| Formula | Symmetry | Case | Functional | Cell volume per atom [Å³/atom] | measured |
|---|---|---|---|---|---|
| rhombohedral Mo₃Se₄ | R-3 | non-spin-polarized | r2SCAN | 22.2 | Mo3Se4 (R-3): volume 21.06 Å³/atom (diffraction) |